Computed values

Formula, Symmetry, System, Functional, Remark, Volume [Å^3/atom], expt.
PbSnO3, Cmcm, -, DFT-HSE06, -, 14.2, PbSnO3 (Fd-3m): volume = 15.39 Å³/atom (diffraction)
ScAgS2, C2, -, DFT-PBEsol, -, 18.9, -
F, R-3m, at 1 GPa, DFT (LDA), "doubtful: the pseudopotential, basis or grid may have caused an error", 10.7, -
KSrI3, Cmcm, -, DFT-r2SCAN, -, 44.2, -
Cd3SSe2, P3m1, -, Stillinger-Weber (force field), -, 26.7, -
CaSn2, P-3m1, under uniaxial strain of +1.5% in the [11-20] direction, HISS, -, 30.6, -
TiTaCu, P4/nmm, at 9 GPa, r2SCAN+SOC, -, 14.7, -
Li2O, Fm-3m, under uniaxial strain of +4.5% in the [001] direction, BLYP, -, 8.7, unstrained Li2O (Fm-3m): volume = 8.23 Å³/atom (diffraction)
Mg2Hg2S3Se, P3m1, -, PBEsol+D3, -, 24.2, -
Zr3Ti3Ge2As, P-62m, -, HISS, -, 17.6, -
CdO, Fm-3m, -, revTPSS, -, 13.2, volume = 12.94 Å³/atom (diffraction)
PdSn, P6_3/mmc, -, LAK, -, 21.6, PdSn (Pnma): volume = 18.74 Å³/atom (diffraction)